{"compound": "MgIn2SnN4", "space_group": "Pmn21", "system": "temperature: 300, grain: 20", "method": "r²SCAN+rVV10", "largest principal value of the r2SCAN BTE lattice thermal conductivity tensor at 300 K [W/(m·K)]": 48.48, "Tr(κL)/3 of the isotopically pure material at 300 K (BTE, r2SCAN functional) [W/(m·K)]": 48.64, "four-phonon (4ph) share of scattering among the phonons responsible for heat transport at 300 K from the Peierls–Boltzmann equation in r2SCAN [%]": 4.4, "mean free path above which phonons carry half of the heat at 300 K (Boltzmann transport, r²SCAN) [nm]": 336.7, "lattice contribution to the thermal conductivity along a at 300 K (Boltzmann transport, r2SCAN functional) [W/(m·K)]": 46.18, "κ_lat,b (300 K, BTE, r2SCAN) [W/(m·K)]": 44.82}
{"compound": "MgAg2GeTe4", "space_group": "No. 82", "method": "DFT (r2SCAN)", "lattice contribution to the thermal conductivity along a at 300 K (Boltzmann transport, r2SCAN functional) [W/(m·K)]": 1.04, "κ_lat,b (300 K, BTE, r2SCAN) [W/(m·K)]": 1.04, "lattice thermal conductivity along the c axis at 300 K (BTE, r2SCAN) [W/(m·K)]": 1.03, "mean free path above which phonons carry half of the heat at 300 K (Boltzmann transport, r²SCAN) [nm]": 51.5, "Tr(κL)/3 of the isotopically pure material at 300 K (BTE, r2SCAN functional) [W/(m·K)]": 1.04, "four-phonon (4ph) share of scattering among the phonons responsible for heat transport at 300 K from the Peierls–Boltzmann equation in r2SCAN [%]": 24.6}
{"compound": "AlAuLi2As2", "space_group": "No. 122", "method": "hybrid DFT (HSE06)", "heat of formation [eV atom⁻¹]": -0.58}
{"compound": "ZnNb3Ti", "space_group": "No. 107", "method": "DFT (r2SCAN)", "bulk modulus B [GPa]": 148}
{"compound": "K2In2BiAs", "space_group": "P4/nmm", "method": "r²SCAN+rVV10", "volume per atom [Å3/atom]": 34.0}
{"compound": "delafossite CuAlO2", "space_group": "R-3m", "system": "temperature: 600, doping: 21", "method": "a constant relaxation time in r²SCAN with spin-orbit coupling", "CRTA Seebeck coefficient α at an n-type doping level of 10²¹ cm⁻³ and 600 K [μV/K]": -74, "S (p-type, 10²¹ cm⁻³, 600 K, constant τ) [μV/K]": 281}
{"compound": "(001) ZrMgSb surface", "space_group": "No. 139", "method": "DFT (r2SCAN)", "surface energy per unit area [J m-2]": 0.57}
{"compound": "Ba3C", "space_group": "No. 193", "method": "r²SCAN+D3", "heat of formation [eV atom⁻¹]": 0.27}
{"compound": "Cs2TlScB2O6", "space_group": "No. 4", "method": "DFT (r2SCAN)", "volume per atom [Å3/atom]": 19.0}
{"compound": "(10-12) TiSiC2 surface", "space_group": "No. 156", "method": "DFT (r2SCAN)", "remark": "may be polar", "surface energy per unit area [J m-2]": 2.33}
{"compound": "SrPd2Al2", "space_group": "P4/nmm", "system": "(103) surface", "method": "learned potential, on a structure that it relaxed and DFT didn't", "MLIP adsorption energy of H (MLIP-relaxed structure, no DFT relaxation) [eV]": -0.45, "MLIP adsorption energy of CO at the MLIP-relaxed geometry, without DFT relaxation [eV]": -0.75, "MLIP adsorption energy of H relative to that of CO (MLIP-relaxed structure, no DFT relaxation) [eV]": 0.30}
{"compound": "ZnMnS2", "space_group": "Pmc21", "method": "hybrid DFT (HSE06)", "calculated energy gap [eV]": 3.53}
{"compound": "Al4AgK3O8", "space_group": "No. 19", "system": "temperature: 300", "method": "r²SCAN+rVV10", "four-phonon (4ph) share of scattering among the phonons responsible for heat transport at 300 K from the Peierls–Boltzmann equation in r2SCAN [%]": 17.7, "mean free path above which phonons carry half of the heat at 300 K (Boltzmann transport, r²SCAN) [nm]": 1.3}
{"compound": "Bi3LaGe3Se9S3", "space_group": "No. 161", "method": "hybrid DFT (HSE06)", "calculated Eg^dir [eV]": 1.91}
{"compound": "(011) InY2N surface", "space_group": "No. 63", "method": "DFT (r2SCAN)", "work function Φ [eV]": 3.21}
{"compound": "Cs2RbSbTe3", "space_group": "Pnma", "system": "no spin", "method": "r²SCAN+rVV10", "density ρ [g/cm³]": 4.05, "cohesion energy [eV atom⁻¹]": 2.75}
{"compound": "VAlCa2O6", "space_group": "No. 14", "method": "r²SCAN+U", "remark": "without LO-TO splitting", "highest-frequency Γ mode without LO–TO splitting [cm^-1]": 828}
{"compound": "open-framework Si (Si24)", "space_group": "Cmcm", "method": "DD-r²SCANH", "calculated energy gap [eV]": 1.06, "observed": "band gap = 1.29 eV (powder, optical absorption edge)"}
{"compound": "(10-10) Au5K surface", "space_group": "No. 191", "method": "DFT (r2SCAN)", "surface energy per unit area [J m-2]": 0.76}
{"compound": "Al2Os3Mo", "space_group": "No. 164", "method": "HSE06, intrinsic part, bands filled at 300 K", "spin Hall conductivity σSH from the HSE06 hybrid functional [ħ/e S/cm]": 4, "HSE06 spin Hall conductivity with spin polarization parallel to the spin current [ħ/e S/cm]": 6}
{"compound": "SrCu9Zn4", "space_group": "I4/mcm", "system": "compare: mixture", "method": "DFT-PBEsol", "volume V from the PBE functional revised for solids (PBEsol) [Å3/atom]": 14.02, "PBEsol formation energy [eV atom⁻¹]": -0.104}
{"compound": "V2ZnK2O7", "space_group": "No. 113", "method": "r²SCAN+rVV10", "heat of formation [eV atom⁻¹]": -2.44}
{"compound": "Al4GaAs5", "space_group": "No. 4", "system": "temperature: 300", "method": "hybrid DFT (HSE06)", "κL along the highest-κL direction (BTE, HSE06, 300 K) [W/(m·K)]": 41.09, "isotopically pure mean κL at 300 K (HSE06, BTE) [W/(m·K)]": 38.53, "four-phonon scattering fraction for heat-carrying phonons at 300 K (BTE, HSE06) [%]": 10.0, "phonon MFP at 50% of cumulative κL at 300 K from the HSE06 Boltzmann transport equation [nm]": 412.7, "κph(300 K) along a from HSE06 Boltzmann transport calculations [W/(m·K)]": 36.90, "lattice thermal conductivity along the b axis at 300 K from the Boltzmann transport equation with HSE06 [W/(m·K)]": 41.09}
{"compound": "RbAsP2O7", "space_group": "No. 5", "method": "HSE06, on the structure from r²SCAN, of the electrons alone, at long wavelengths", "optical birefringence from the HSE06 hybrid functional": 0.143, "refractive index n (HSE06)": 1.569}
{"compound": "VHfTlO5", "space_group": "No. 2", "system": "temperature: 300", "method": "Boltzmann equation in PET-MAD, on a structure that the potential relaxed and DFT didn't", "fractional contribution of the wave-like channel to κph at T = 300 K from the BTE using a machine-learning potential (MLP) [%]": 9.81, "relative contribution of four-phonon processes to the scattering of heat-carrying modes at 300 K, from the Boltzmann transport equation with a machine-learned potential [%]": 8.6, "MFP below which phonons contribute 50% of κ_lat at 300 K (ML potential, BTE) [nm]": 18.0, "BTE-calculated a-axis lattice thermal conductivity κL at T = 300 K using a machine learning potential (MLP) [W/(m·K)]": 2.77, "phononic thermal conductivity κph parallel to the crystallographic b axis at 300 K from the BTE with a machine learning potential (MLP) [W/(m·K)]": 2.32, "lattice contribution to the c-axis thermal conductivity at 300 K from Boltzmann transport theory with a machine learning potential (MLP) [W/(m·K)]": 2.81}
{"compound": "(101) PtCuO2 surface", "space_group": "No. 53", "method": "r²SCAN+rVV10", "surface energy per unit area [J m-2]": 1.80}
{"compound": "Ni3Na6Si34", "space_group": "No. 166", "system": "temperature: 300", "method": "Boltzmann equation in the hybrid HSE06", "remark": "without scattering by electrons; metallic, and in good metals electrons carry most of the heat; the lattice part leaves out scattering by electrons, so may be too high", "direction-averaged lattice thermal conductivity κ_lat at 300 K from the HSE06 phonon BTE [W/(m·K)]": 5.99, "min. principal κL (300 K, BTE, HSE06) [W/(m·K)]": 5.89, "κL,max/κL,min at 300 K (HSE06, BTE)": 1.03}
{"compound": "ZnMnO3", "space_group": "R3c", "method": "hybrid DFT (HSE06)", "calculated Eg^dir [eV]": 2.24}
{"compound": "Sb2TeS2", "space_group": "No. 62", "method": "hybrid DFT (HSE06)", "calculated energy gap [eV]": 1.77}
{"compound": "MgBa3Te2S3", "space_group": "No. 176", "method": "r²SCAN+rVV10", "volume per atom [Å3/atom]": 30.8}
{"compound": "(0001) AlMgY surface", "space_group": "No. 194", "method": "DFT-PBEsol", "surface energy per unit area [J m-2]": 1.14}
{"compound": "Ga2In2ZnAs4Te", "space_group": "No. 160", "method": "r²SCAN+rVV10", "net spin moment [μ_B/atom]": 0.00}